Relaxed structures from a DFT study of interstitial Co in GaSb (F-43m)

They can include metastable forms and reference structures, such as a clean host or a free molecule. Learned potentials proposed many of the starting structures, and made any amorphous part.

A periodic cell (CoGa27Sb27, charge +3, net moment 2 μB), relaxed in DD-RSH-CAM with forces of up to 0.15 eV/Å left:
55
Lattice="9.157 0 -9.157 0 9.157 -9.157 9.157 9.157 0" pbc="T T T"
Sb 10.678 10.668 -16.797
Sb 13.744 13.717 -16.809
Sb 16.789 16.781 -16.794
Ga 9.163 6.132 -15.279
Ga 12.197 9.174 -15.273
Sb 10.688 7.617 -13.738
Sb 7.628 10.681 -13.734
Sb 13.735 10.671 -13.736
Sb 10.666 13.72 -13.727
Co 13.719 13.698 -13.705
Sb 16.804 13.721 -13.745
Sb 13.737 16.81 -13.736
Ga 9.16 3.05 -12.196
Ga 6.117 6.136 -12.196
Ga 12.214 6.119 -12.216
Ga 9.146 9.159 -12.232
Ga 15.274 9.173 -12.199
Ga 12.157 12.184 -12.153
Sb 10.69 4.569 -10.694
Sb 7.647 7.622 -10.666
Sb 13.737 7.616 -10.691
Sb 10.651 10.623 -10.652
Sb 4.585 10.681 -10.691
Sb 16.793 10.669 -10.678
Sb 7.633 13.724 -10.687
Sb 13.727 13.721 -10.66
Sb 10.681 16.786 -10.68
Ga 9.156 0.005 -9.157
Ga 6.123 3.048 -9.15
Ga 9.158 6.091 -9.158
Ga 6.084 9.161 -9.167
Ga 9.158 12.236 -9.158
Ga 3.037 6.135 -9.148
Ga 12.232 9.157 -9.148
Sb 7.661 10.626 -7.662
Sb 7.624 4.57 -7.622
Sb 4.578 7.619 -7.623
Sb 10.667 7.619 -7.648
Sb 13.731 10.68 -7.628
Sb 10.684 13.725 -7.631
Ga 6.156 12.186 -6.156
Ga 6.125 0.024 -6.125
Ga 9.156 3.05 -6.122
Ga 3.055 3.075 -6.104
Ga 6.103 6.12 -6.099
Ga 12.201 6.135 -6.119
Ga 9.169 9.16 -6.086
Sb 4.579 4.57 -4.58
Sb 7.627 7.618 -4.577
Sb 10.686 10.682 -4.584
Ga 6.106 3.076 -3.057
Ga 3.035 0.026 -3.036
Ga 9.154 6.134 -3.037
Ga 3.038 3.048 -0.009
Ga 6.121 6.129 -0.01

A periodic cell (CoGa27Sb27, charge +3, net moment 2 μB), relaxed in DD-RSH-CAM:
55
Lattice="9.157 0 -9.157 0 9.157 -9.157 9.157 9.157 0" pbc="T T T"
Sb 10.674 10.669 -16.802
Sb 13.736 13.723 -16.803
Sb 16.789 16.786 -16.793
Ga 12.188 9.162 -15.285
Sb 10.691 7.619 -13.74
Sb 7.624 10.691 -13.736
Sb 13.727 10.679 -13.73
Sb 10.678 13.72 -13.735
Co 13.72 13.709 -13.709
Sb 16.799 13.726 -13.737
Sb 13.737 16.804 -13.736
Ga 9.153 9.157 -12.257
Ga 6.176 6.187 -12.148
Ga 12.118 12.134 -12.116
Sb 10.695 4.574 -10.698
Sb 13.739 7.619 -10.694
Sb 4.581 10.691 -10.695
Sb 16.798 10.67 -10.676
Sb 7.631 13.731 -10.69
Sb 13.734 13.721 -10.675
Sb 10.683 16.789 -10.683
Sb 7.685 7.67 -10.625
Sb 10.63 10.613 -10.629
Ga 6.132 3.033 -9.151
Ga 3.033 6.13 -9.154
Ga 9.159 6.053 -9.157
Ga 6.057 9.16 -9.159
Ga 12.257 9.155 -9.152
Ga 9.152 12.242 -9.151
Ga 9.156 18.306 -9.159
Sb 10.631 7.663 -7.683
Sb 7.669 10.618 -7.671
Sb 7.621 4.574 -7.619
Sb 4.576 7.617 -7.622
Sb 13.734 10.69 -7.623
Sb 10.688 13.732 -7.629
Ga 12.155 6.183 -6.174
Ga 6.184 12.151 -6.184
Ga 6.129 0.016 -6.128
Ga 9.155 3.033 -6.131
Ga 3.057 3.071 -6.102
Ga 0.006 6.129 -6.128
Ga 6.099 6.11 -6.097
Ga 9.162 9.158 -6.061
Sb 4.579 4.577 -4.58
Sb 7.625 7.618 -4.576
Sb 10.691 10.691 -4.582
Ga 6.104 3.072 -3.058
Ga 3.061 6.11 -3.061
Ga 3.033 0.017 -3.033
Ga 0.007 3.035 -3.03
Ga 9.158 6.129 -3.034
Ga 6.127 9.162 -3.034
Ga 3.029 3.034 -0.01
Ga 6.127 6.127 -0.009

A periodic cell (CoGa27Sb27, charge -1, net moment 2 μB), relaxed in DD-RSH-CAM with forces of up to 0.21 eV/Å left:
55
Lattice="9.157 0 -9.157 0 9.157 -9.157 9.157 9.157 0" pbc="T T T"
Ga 12.238 12.228 -18.296
Ga 15.26 15.28 -18.28
Sb 10.702 10.703 -16.775
Sb 16.805 16.817 -16.78
Sb 13.764 13.727 -16.741
Ga 9.151 6.107 -15.246
Ga 12.232 9.169 -15.247
Ga 9.154 12.213 -15.25
Sb 16.766 13.705 -13.773
Sb 10.681 7.654 -13.729
Sb 7.63 10.679 -13.718
Sb 13.75 10.742 -13.746
Sb 10.704 13.72 -13.71
Co 13.663 13.652 -13.677
Sb 13.721 16.792 -13.735
Ga 12.208 6.12 -12.202
Ga 9.127 9.122 -12.195
Ga 15.258 9.173 -12.217
Ga 12.105 12.053 -12.155
Ga 15.253 15.223 -12.222
Sb 10.688 4.578 -10.678
Sb 7.608 7.59 -10.704
Sb 13.737 7.65 -10.673
Sb 4.602 10.691 -10.668
Sb 16.792 10.699 -10.692
Sb 13.68 13.697 -10.729
Sb 7.634 13.783 -10.684
Sb 10.692 16.821 -10.674
Sb 10.568 10.617 -10.573
Ga 9.166 0.037 -9.151
Ga 3.076 6.115 -9.176
Ga 9.144 6.086 -9.169
Ga 6.14 9.142 -9.177
Ga 15.234 12.21 -9.18
Ga 9.169 12.265 -9.156
Ga 12.193 9.134 -9.136
Sb 7.761 10.633 -7.735
Sb 7.623 4.571 -7.642
Sb 10.66 7.626 -7.643
Sb 4.594 7.664 -7.646
Sb 13.723 10.677 -7.636
Sb 10.699 13.782 -7.629
Ga 6.18 12.075 -6.196
Ga 6.095 0.006 -6.097
Ga 3.055 3.066 -6.113
Ga 6.111 6.124 -6.118
Ga 12.177 6.104 -6.13
Ga 9.184 9.149 -6.116
Sb 4.583 4.6 -4.58
Sb 7.64 7.654 -4.59
Sb 10.692 10.689 -4.59
Ga 9.179 6.132 -3.054
Ga 9.161 12.221 -3.072
Ga 3.066 0.028 -3.049
Ga 6.114 3.07 -3.043

A periodic cell (CoGa27Sb27, charge +1, atomic moments summing to 2 μB), relaxed in HSE06 with forces of up to 0.14 eV/Å left:
55
Lattice="9.157 0 -9.157 0 9.157 -9.157 9.157 9.157 0" pbc="T T T"
Sb 10.659 10.671 -16.796
Sb 13.734 13.719 -16.787
Sb 16.783 16.765 -16.779
Ga 12.214 15.241 -15.256
Ga 15.259 18.287 -15.253
Ga 9.152 12.183 -15.234
Sb 10.693 7.594 -13.726
Sb 7.627 10.654 -13.726
Sb 13.743 10.681 -13.741
Sb 10.686 13.718 -13.734
Sb 16.79 13.722 -13.73
Sb 13.734 16.767 -13.732
Ga 12.158 6.028 -12.151
Ga 9.168 9.14 -12.199
Ga 6.118 12.186 -12.193
Ga 12.199 12.191 -12.193
Ga 9.164 15.222 -12.188
Ga 15.26 15.244 -12.209
Ga 12.215 18.29 -12.209
Sb 7.637 7.607 -10.688
Sb 13.731 7.593 -10.688
Sb 4.579 10.661 -10.683
Sb 10.686 10.664 -10.681
Sb 16.795 10.671 -10.657
Sb 7.638 13.708 -10.675
Sb 13.737 13.72 -10.683
Sb 10.687 16.771 -10.684
Sb 10.642 4.518 -10.644
Ga 12.205 9.139 -9.161
Ga 6.129 9.15 -9.167
Ga 9.164 12.181 -9.156
Ga 6.121 15.225 -9.153
Ga 12.193 15.224 -9.158
Ga 9.154 18.268 -9.152
Ga 9.143 6.09 -9.139
Ga 3.067 12.176 -9.145
Ga 15.235 12.183 -9.148
Sb 7.63 4.536 -7.63
Sb 4.583 7.616 -7.649
Sb 10.69 7.606 -7.632
Sb 7.636 10.668 -7.634
Sb 13.729 10.654 -7.622
Sb 10.68 13.71 -7.633
Ga 6.126 6.066 -6.118
Ga 3.038 9.158 -6.126
Ga 9.171 9.151 -6.125
Ga 6.126 12.2 -6.12
Ga 12.2 12.187 -6.111
Ga 9.159 15.227 -6.114
Sb 4.565 4.559 -4.559
Sb 7.655 7.615 -4.58
Co 4.642 7.67 -4.629
Sb 10.687 10.66 -4.576
Ga 9.146 12.174 -3.066
Ga 6.129 9.156 -3.037

A periodic cell (CoGa27Sb27, atomic moments summing to 1.1 μB), relaxed in HSE06 with forces of up to 0.14 eV/Å left:
55
Lattice="9.157 0 -9.157 0 9.157 -9.157 9.157 9.157 0" pbc="T T T"
Sb 10.637 10.718 -16.761
Sb 13.715 13.691 -16.777
Sb 16.683 16.786 -16.801
Co 9.945 8.266 -15.994
Ga 12.195 15.232 -15.26
Ga 15.254 12.186 -15.243
Sb 7.618 10.655 -13.728
Sb 13.704 10.654 -13.742
Sb 10.669 13.725 -13.719
Sb 16.79 13.742 -13.745
Sb 13.71 16.768 -13.731
Sb 10.696 7.614 -13.603
Ga 15.237 9.139 -12.197
Ga 9.132 9.152 -12.163
Ga 6.087 12.17 -12.197
Ga 12.194 12.183 -12.207
Ga 9.14 15.243 -12.199
Ga 15.259 15.255 -12.214
Ga 12.178 18.276 -12.206
Sb 10.666 4.528 -10.661
Sb 7.616 7.606 -10.66
Sb 13.724 7.595 -10.675
Sb 4.569 10.628 -10.679
Sb 10.676 10.669 -10.664
Sb 16.784 10.656 -10.673
Sb 7.627 13.694 -10.683
Sb 13.741 13.707 -10.698
Sb 10.669 16.756 -10.67
Ga 12.197 9.121 -9.151
Ga 3.058 12.152 -9.162
Ga 15.254 12.181 -9.154
Ga 6.08 15.189 -9.174
Ga 12.214 15.218 -9.166
Ga 9.15 6.073 -9.144
Ga 6.095 9.117 -9.131
Ga 9.15 12.178 -9.138
Ga 9.142 18.277 -9.143
Sb 7.603 4.566 -7.626
Sb 4.558 7.601 -7.623
Sb 10.668 7.609 -7.621
Sb 7.616 10.662 -7.62
Sb 13.71 10.671 -7.633
Sb 10.679 13.706 -7.634
Ga 9.116 3.065 -6.075
Ga 6.087 6.086 -6.097
Ga 3.023 9.115 -6.092
Ga 9.136 9.128 -6.093
Ga 15.217 9.158 -6.09
Ga 12.184 12.177 -6.107
Ga 9.166 15.245 -6.106
Sb 4.573 4.533 -4.585
Sb 7.607 7.608 -4.564
Sb 10.666 10.659 -4.574
Ga 9.138 12.188 -3.055
Ga 3.075 6.017 -3.018

A periodic cell (CoGa27Sb27, charge -1), relaxed in HSE06 with forces of up to 0.14 eV/Å left:
55
Lattice="9.157 0 -9.157 0 9.157 -9.157 9.157 9.157 0" pbc="T T T"
Sb 13.848 13.625 -16.934
Sb 10.683 10.798 -16.663
Sb 16.615 16.809 -16.619
Ga 12.344 15.154 -15.452
Ga 9.225 12.403 -15.083
Sb 16.937 13.623 -13.85
Sb 10.695 7.615 -13.76
Sb 13.835 10.544 -13.836
Sb 7.635 10.711 -13.734
Sb 10.99 13.873 -13.623
Sb 13.621 16.532 -13.606
Ga 12.321 12.028 -12.315
Ga 15.467 15.153 -12.336
Ga 9.163 9.151 -12.234
Ga 6.12 12.207 -12.184
Ga 9.376 15.37 -12.053
Ga 12.049 18.129 -12.059
Co 11.816 15.661 -11.815
Sb 13.629 13.878 -10.985
Sb 4.558 10.593 -10.754
Sb 10.702 4.554 -10.699
Sb 7.661 7.593 -10.722
Sb 13.758 7.616 -10.694
Sb 10.728 10.655 -10.725
Sb 16.646 10.816 -10.684
Sb 7.719 13.76 -10.728
Sb 10.35 17.132 -10.35
Ga 12.042 15.369 -9.374
Ga 9.17 6.079 -9.16
Ga 6.09 9.097 -9.201
Ga 12.238 9.152 -9.155
Ga 3.059 12.125 -9.219
Ga 9.192 12.186 -9.197
Ga 15.079 12.416 -9.207
Ga 6.187 15.259 -9.208
Ga 8.795 0.335 -8.807
Sb 4.542 7.543 -7.729
Sb 10.731 7.591 -7.651
Sb 7.699 10.585 -7.703
Sb 10.72 13.758 -7.722
Sb 7.63 4.575 -7.624
Sb 13.732 10.716 -7.625
Ga 3.062 9.083 -6.185
Ga 6.183 12.122 -6.182
Ga 9.206 15.262 -6.188
Ga 6.118 6.128 -6.115
Ga 9.199 9.1 -6.091
Ga 12.179 12.213 -6.116
Ga 5.891 0.005 -5.885
Sb 4.598 4.564 -4.597
Sb 10.744 10.598 -4.558
Sb 7.725 7.551 -4.541
Ga 3.076 6.084 -3.073
Ga 6.183 9.087 -3.059
Ga 9.217 12.129 -3.054

A periodic cell (CoGa27Sb27, charge +3, atomic moments summing to 3.3 μB), relaxed in HSE06 with forces of up to 0.17 eV/Å left:
55
Lattice="9.157 0 -9.157 0 9.157 -9.157 9.157 9.157 0" pbc="T T T"
Sb 10.712 10.644 -16.819
Sb 13.749 13.712 -16.794
Sb 16.808 16.747 -16.811
Sb 13.755 10.65 -13.757
Sb 16.79 13.717 -13.752
Sb 10.688 7.612 -13.74
Sb 7.634 10.681 -13.716
Sb 10.571 13.713 -13.748
Sb 13.725 16.887 -13.727
Co 12.954 14.521 -12.949
Ga 9.162 3.066 -12.207
Ga 6.203 6.133 -12.197
Ga 12.21 6.112 -12.211
Ga 9.175 9.157 -12.231
Ga 12.226 12.137 -12.215
Sb 10.69 4.569 -10.693
Sb 13.739 7.61 -10.691
Sb 16.814 10.647 -10.715
Sb 4.591 10.693 -10.674
Sb 10.672 10.679 -10.669
Sb 7.621 13.72 -10.673
Sb 10.689 16.776 -10.686
Sb 7.655 7.662 -10.645
Sb 13.75 13.714 -10.568
Ga 12.204 3.064 -9.165
Ga 9.171 6.094 -9.168
Ga 12.236 9.154 -9.172
Ga 9.157 18.301 -9.161
Ga 6.205 2.975 -9.116
Ga 3.016 6.136 -9.105
Ga 6.087 9.178 -9.139
Ga 9.152 12.227 -9.148
Sb 10.65 7.658 -7.651
Sb 7.634 4.598 -7.626
Sb 4.589 7.626 -7.621
Sb 7.644 10.672 -7.638
Sb 13.718 10.68 -7.632
Sb 10.676 13.72 -7.619
Ga 6.188 0.032 -6.182
Ga 9.124 2.973 -6.198
Ga 12.205 6.13 -6.198
Ga 3.053 3.071 -6.093
Ga 0.007 6.104 -6.098
Ga 6.091 6.112 -6.086
Ga 3.046 9.145 -6.101
Ga 9.146 9.174 -6.082
Ga 6.116 12.194 -6.115
Sb 4.577 4.57 -4.574
Sb 7.625 7.625 -4.585
Sb 10.677 10.695 -4.589
Ga 3.01 0.066 -3.007
Ga 6.096 3.071 -3.049
Ga 9.111 6.135 -3.011
Ga 6.1 9.144 -3.048
Ga 6.096 6.102 -0.006

A periodic cell (CoGa27Sb27, charge -3), relaxed in HSE06:
55
Lattice="9.157 0 -9.157 0 9.157 -9.157 9.157 9.157 0" pbc="T T T"
Sb 13.933 13.768 -16.898
Sb 10.733 10.805 -16.774
Sb 16.836 16.911 -16.827
Ga 9.231 6.223 -15.288
Ga 12.33 9.389 -15.163
Ga 12.778 14.731 -14.754
Sb 16.887 13.784 -13.885
Sb 13.784 11.127 -13.783
Sb 13.787 16.999 -13.802
Sb 10.73 7.772 -13.738
Sb 7.69 10.733 -13.733
Sb 10.576 13.757 -13.542
Co 12.984 13.271 -12.971
Ga 14.742 14.754 -12.701
Ga 9.196 3.16 -12.26
Ga 15.179 9.4 -12.329
Ga 12.216 6.181 -12.204
Ga 8.93 8.95 -12.193
Ga 11.731 11.869 -11.836
Sb 7.33 7.272 -10.9
Sb 10.684 4.676 -10.666
Sb 13.753 7.779 -10.734
Sb 4.618 10.71 -10.667
Sb 16.788 10.812 -10.729
Sb 7.646 13.798 -10.689
Sb 10.704 16.891 -10.697
Sb 13.47 13.67 -10.553
Sb 10.383 10.316 -10.411
Ga 6.158 9.026 -9.277
Ga 9.199 0.154 -9.192
Ga 6.083 3.171 -9.193
Ga 12.27 3.152 -9.177
Ga 3.04 6.219 -9.1
Ga 9.143 6.304 -9.141
Ga 9.131 12.23 -9.123
Ga 12.188 8.977 -8.964
Sb 7.744 10.52 -7.73
Sb 13.734 10.738 -7.698
Sb 7.641 4.641 -7.636
Sb 4.566 7.75 -7.587
Sb 10.685 13.801 -7.638
Sb 10.915 7.293 -7.36
Ga 6.33 12.143 -6.301
Ga 6.144 0.154 -6.153
Ga 9.3 9.022 -6.158
Ga 3.069 3.089 -6.127
Ga 9.198 3.166 -6.073
Ga 6.12 6.172 -6.113
Sb 4.586 4.637 -4.582
Sb 7.597 7.758 -4.569
Sb 10.672 10.72 -4.619
Ga 3.081 0.098 -3.087
Ga 6.126 3.085 -3.062
Ga 9.102 6.227 -3.031
Ga 6.152 6.234 -0.082

A periodic cell (CoGa27Sb27, charge -2, atomic moments summing to 0.1 μB), relaxed in HSE06:
55
Lattice="9.157 0 -9.157 0 9.157 -9.157 9.157 9.157 0" pbc="T T T"
Sb 13.882 13.765 -16.881
Sb 10.725 10.775 -16.776
Sb 16.827 16.868 -16.829
Ga 12.31 9.357 -15.174
Ga 12.592 14.937 -14.918
Sb 16.857 13.773 -13.866
Sb 10.728 7.733 -13.754
Sb 13.784 16.998 -13.79
Sb 7.677 10.737 -13.731
Sb 13.753 11.058 -13.739
Sb 10.601 13.748 -13.545
Co 13.095 13.42 -13.059
Ga 14.926 14.978 -12.542
Ga 9.166 3.124 -12.26
Ga 15.19 9.359 -12.304
Ga 12.209 6.162 -12.21
Ga 9 9.006 -12.213
Ga 11.833 12.001 -11.854
Sb 7.431 7.368 -10.838
Sb 10.689 4.622 -10.691
Sb 13.755 7.737 -10.736
Sb 4.604 10.703 -10.673
Sb 16.79 10.773 -10.716
Sb 7.642 13.771 -10.691
Sb 10.691 16.86 -10.692
Sb 13.559 13.72 -10.579
Sb 10.461 10.396 -10.468
Ga 9.189 0.111 -9.178
Ga 6.091 3.125 -9.186
Ga 12.254 3.119 -9.168
Ga 6.129 9.051 -9.248
Ga 3.029 6.192 -9.1
Ga 9.156 6.188 -9.149
Ga 9.122 12.21 -9.125
Ga 12.207 9.005 -9.007
Sb 7.705 10.544 -7.703
Sb 13.728 10.73 -7.678
Sb 7.634 4.609 -7.622
Sb 4.559 7.719 -7.586
Sb 10.682 13.77 -7.642
Sb 10.85 7.359 -7.43
Ga 6.258 12.169 -6.259
Ga 6.164 0.131 -6.165
Ga 3.058 3.081 -6.115
Ga 9.209 3.137 -6.073
Ga 0.065 6.184 -6.136
Ga 6.11 6.15 -6.112
Ga 9.258 9.045 -6.139
Sb 4.577 4.622 -4.582
Sb 7.584 7.726 -4.567
Sb 10.669 10.708 -4.612
Ga 3.056 0.078 -3.067
Ga 6.11 3.08 -3.058
Ga 9.091 6.204 -3.031
Ga 6.142 6.191 -0.08

A periodic cell (CoGa27Sb27, charge +3, atomic moments summing to 2 μB), relaxed in HSE06 with forces of up to 0.12 eV/Å left:
55
Lattice="9.157 0 -9.157 0 9.157 -9.157 9.157 9.157 0" pbc="T T T"
Sb 10.677 10.668 -16.797
Sb 13.745 13.715 -16.805
Sb 16.79 16.783 -16.793
Ga 9.161 6.134 -15.278
Ga 12.196 9.174 -15.275
Sb 10.686 7.619 -13.737
Sb 7.628 10.679 -13.733
Sb 13.735 10.671 -13.736
Sb 10.671 13.719 -13.728
Co 13.718 13.693 -13.704
Sb 16.799 13.719 -13.745
Sb 13.737 16.802 -13.736
Ga 9.159 3.05 -12.194
Ga 6.111 6.129 -12.204
Ga 12.214 6.12 -12.216
Ga 9.146 9.161 -12.23
Ga 15.275 9.174 -12.197
Ga 12.162 12.19 -12.158
Sb 10.69 4.569 -10.693
Sb 7.641 7.616 -10.671
Sb 13.737 7.616 -10.689
Sb 10.656 10.628 -10.656
Sb 4.582 10.68 -10.69
Sb 16.794 10.668 -10.677
Sb 7.633 13.725 -10.686
Sb 13.727 13.719 -10.665
Sb 10.68 16.785 -10.68
Ga 9.156 0.006 -9.157
Ga 6.124 3.049 -9.152
Ga 12.193 3.049 -9.164
Ga 3.037 6.137 -9.152
Ga 9.159 6.093 -9.159
Ga 15.279 6.132 -9.164
Ga 6.085 9.163 -9.168
Ga 9.158 12.239 -9.157
Ga 12.232 9.159 -9.147
Sb 7.656 10.63 -7.658
Sb 7.626 4.571 -7.624
Sb 4.579 7.619 -7.627
Sb 10.673 7.613 -7.643
Sb 13.733 10.679 -7.628
Sb 10.684 13.727 -7.631
Ga 6.151 12.192 -6.151
Ga 6.124 0.022 -6.124
Ga 9.156 3.05 -6.122
Ga 3.054 3.074 -6.104
Ga 6.102 6.122 -6.1
Ga 12.209 6.128 -6.113
Ga 9.17 9.162 -6.087
Sb 4.579 4.569 -4.581
Sb 7.629 7.619 -4.579
Sb 10.687 10.68 -4.581
Ga 6.105 3.075 -3.056
Ga 3.036 0.022 -3.036
Ga 9.155 6.135 -3.038

A periodic cell (CoGa27Sb27, charge -1, atomic moments summing to 1.9 μB), relaxed in HSE06 with forces of up to 0.20 eV/Å left:
55
Lattice="9.157 0 -9.157 0 9.157 -9.157 9.157 9.157 0" pbc="T T T"
Ga 12.255 12.241 -18.295
Sb 10.707 10.716 -16.788
Sb 16.832 16.802 -16.785
Sb 13.778 13.758 -16.746
Ga 12.199 15.256 -15.255
Ga 12.273 9.25 -15.228
Sb 16.958 13.741 -13.798
Sb 10.733 7.691 -13.743
Sb 7.633 10.677 -13.738
Sb 13.792 10.84 -13.733
Sb 10.648 13.746 -13.722
Sb 13.725 16.817 -13.747
Co 13.345 13.614 -13.329
Ga 15.168 15.028 -12.415
Ga 9.079 9.06 -12.223
Ga 15.272 9.221 -12.224
Ga 6.119 12.215 -12.21
Ga 12.042 12.051 -12.062
Sb 7.494 7.482 -10.817
Sb 10.717 4.595 -10.68
Sb 13.758 7.668 -10.696
Sb 4.602 10.693 -10.672
Sb 16.823 10.727 -10.699
Sb 7.636 13.76 -10.682
Sb 10.701 16.817 -10.672
Sb 10.543 10.556 -10.588
Sb 13.674 13.726 -10.61
Ga 9.173 0.036 -9.161
Ga 9.117 6.115 -9.215
Ga 6.128 9.092 -9.215
Ga 15.253 12.202 -9.175
Ga 3.045 6.122 -9.132
Ga 15.277 6.134 -9.148
Ga 12.213 9.124 -9.133
Ga 9.144 12.221 -9.142
Sb 7.662 10.641 -7.7
Sb 10.716 13.736 -7.651
Sb 7.624 4.585 -7.65
Sb 10.666 7.603 -7.648
Sb 4.577 7.675 -7.625
Sb 13.746 10.673 -7.646
Ga 3.075 3.05 -6.117
Ga 9.152 3.06 -6.117
Ga 0.108 6.129 -6.138
Ga 6.111 6.126 -6.122
Ga 9.171 9.155 -6.134
Ga 15.265 9.155 -6.121
Ga 6.226 12.222 -6.132
Sb 4.594 4.59 -4.587
Sb 7.631 7.663 -4.587
Sb 10.714 10.664 -4.602
Ga 3.074 0.022 -3.051
Ga 0.078 3.049 -3.076
Ga 3.072 6.126 -3.06
Ga 9.16 6.148 -3.037

A periodic cell (CoGa27Sb27, charge +1, atomic moments summing to 2 μB), relaxed in DD-RSH-CAM with forces of up to 0.13 eV/Å left:
55
Lattice="9.157 0 -9.157 0 9.157 -9.157 9.157 9.157 0" pbc="T T T"
Sb 10.652 10.682 -16.811
Sb 13.735 13.72 -16.778
Sb 16.778 16.76 -16.773
Ga 12.173 9.181 -15.305
Ga 12.209 15.244 -15.254
Ga 9.153 12.184 -15.229
Ga 15.254 18.285 -15.25
Sb 10.687 7.609 -13.733
Sb 7.625 10.651 -13.73
Sb 13.739 10.672 -13.733
Sb 10.687 13.717 -13.731
Sb 16.782 13.718 -13.734
Sb 13.736 16.76 -13.73
Ga 12.169 6.037 -12.163
Ga 9.157 9.141 -12.195
Ga 15.311 9.181 -12.163
Ga 6.114 12.182 -12.195
Ga 12.196 12.186 -12.192
Ga 9.158 15.221 -12.189
Ga 15.26 15.242 -12.204
Ga 12.212 18.286 -12.209
Sb 10.665 4.529 -10.657
Sb 7.627 7.611 -10.681
Sb 13.736 7.608 -10.68
Sb 4.577 10.656 -10.687
Sb 10.681 10.659 -10.678
Sb 7.631 13.707 -10.675
Sb 13.734 13.717 -10.684
Sb 10.687 16.762 -10.685
Sb 16.817 10.685 -10.647
Ga 9.157 6.099 -9.155
Ga 12.198 9.143 -9.152
Ga 6.117 9.15 -9.157
Ga 3.076 12.185 -9.151
Ga 9.16 12.186 -9.158
Ga 6.114 15.228 -9.152
Ga 12.192 15.221 -9.154
Ga 15.233 12.185 -9.149
Ga 9.154 18.256 -9.148
Sb 7.652 4.528 -7.651
Sb 4.58 7.606 -7.641
Sb 10.685 7.608 -7.625
Sb 7.641 10.665 -7.636
Sb 13.734 10.652 -7.622
Sb 10.678 13.706 -7.629
Ga 6.153 6.039 -6.148
Ga 9.162 9.149 -6.113
Ga 6.121 12.189 -6.119
Ga 12.199 12.183 -6.111
Ga 9.158 15.228 -6.109
Sb 4.578 4.552 -4.575
Sb 7.644 7.608 -4.575
Co 4.638 7.663 -4.622
Sb 10.687 10.657 -4.573
Ga 9.157 12.189 -3.07

A periodic cell (CoGa27Sb27, atomic moments summing to 1.4 μB), relaxed in DD-RSH-CAM:
55
Lattice="9.157 0 -9.157 0 9.157 -9.157 9.157 9.157 0" pbc="T T T"
Sb 10.689 10.743 -16.8
Sb 13.711 13.694 -16.773
Sb 16.671 16.732 -16.814
Co 9.982 8.256 -16.009
Ga 9.141 12.197 -15.251
Ga 12.188 15.231 -15.253
Ga 18.237 15.155 -15.202
Ga 15.224 18.287 -15.25
Sb 7.634 10.634 -13.745
Sb 13.736 10.686 -13.701
Sb 10.669 13.713 -13.722
Sb 16.735 13.694 -13.664
Sb 13.707 16.76 -13.725
Sb 10.731 7.634 -13.609
Ga 9.13 9.125 -12.172
Ga 6.108 12.167 -12.228
Ga 12.181 12.186 -12.184
Ga 9.142 15.24 -12.205
Ga 15.218 15.24 -12.174
Ga 12.189 18.289 -12.201
Sb 10.657 4.544 -10.667
Sb 7.618 7.596 -10.667
Sb 13.71 7.608 -10.682
Sb 4.589 10.645 -10.697
Sb 10.663 10.658 -10.664
Sb 16.752 10.684 -10.675
Sb 7.627 13.693 -10.695
Sb 13.708 13.716 -10.656
Sb 10.664 16.765 -10.677
Ga 6.106 9.125 -9.151
Ga 9.142 6.077 -9.136
Ga 12.189 9.13 -9.144
Ga 9.149 12.188 -9.141
Ga 15.232 12.191 -9.135
Ga 12.186 15.251 -9.132
Sb 7.616 4.551 -7.618
Sb 4.592 7.617 -7.627
Sb 10.667 7.608 -7.617
Sb 7.619 10.667 -7.623
Sb 13.71 10.658 -7.619
Sb 10.66 13.729 -7.615
Ga 6.098 6.084 -6.102
Ga 9.139 9.137 -6.096
Ga 3.126 9.175 -6.101
Ga 6.096 12.182 -6.099
Ga 12.188 12.192 -6.104
Sb 4.584 4.541 -4.585
Sb 7.617 7.611 -4.569
Sb 10.672 10.66 -4.576
Ga 3.07 6.012 -3.02
Ga 6.09 9.124 -3.042
Ga 9.148 12.168 -3.04
Ga 3.072 3.037 -0.053
Ga 6.042 6.012 -0.056
Ga 9.101 9.137 -0.044

A periodic cell (CoGa27Sb27, charge +3, atomic moments summing to 3.6 μB), relaxed in DD-RSH-CAM:
55
Lattice="9.157 0 -9.157 0 9.157 -9.157 9.157 9.157 0" pbc="T T T"
Sb 10.721 10.628 -16.834
Sb 13.729 13.74 -16.794
Sb 16.835 16.741 -16.835
Ga 15.231 12.24 -15.231
Sb 10.568 13.68 -13.788
Sb 13.78 16.906 -13.778
Sb 10.69 7.612 -13.736
Sb 7.634 10.673 -13.728
Sb 13.726 10.665 -13.726
Sb 16.794 13.737 -13.73
Co 12.879 14.593 -12.876
Ga 6.267 6.187 -12.154
Ga 9.179 9.159 -12.234
Ga 12.158 12.069 -12.147
Sb 10.692 4.569 -10.692
Sb 13.736 7.612 -10.691
Sb 16.834 10.628 -10.721
Sb 4.587 10.688 -10.68
Sb 7.62 13.72 -10.683
Sb 10.723 16.736 -10.721
Sb 7.674 7.704 -10.607
Sb 10.62 10.657 -10.618
Sb 13.791 13.681 -10.563
Ga 9.173 6.085 -9.17
Ga 12.236 9.157 -9.176
Ga 9.198 18.279 -9.196
Ga 6.224 2.94 -9.113
Ga 3.045 6.107 -9.115
Ga 6.075 9.197 -9.115
Ga 9.118 12.238 -9.117
Sb 10.611 7.702 -7.67
Sb 7.636 4.584 -7.632
Sb 4.583 7.617 -7.617
Sb 7.596 10.707 -7.595
Sb 13.729 10.672 -7.633
Sb 10.683 13.718 -7.618
Ga 12.16 6.19 -6.261
Ga 6.219 0.036 -6.216
Ga 9.118 2.939 -6.22
Ga 3.058 3.064 -6.096
Ga 0.015 6.105 -6.101
Ga 6.094 6.103 -6.092
Ga 3.054 9.147 -6.096
Ga 9.117 9.196 -6.073
Sb 4.577 4.567 -4.576
Sb 7.619 7.617 -4.582
Sb 10.683 10.687 -4.585
Ga 0.012 3.065 -3.056
Ga 6.099 3.065 -3.056
Ga 3.057 6.108 -3.056
Ga 6.098 9.147 -3.054
Ga 3.042 0.046 -3.038
Ga 9.119 6.108 -3.043
Ga 3.056 3.066 -0.01
Ga 6.102 6.106 -0.014
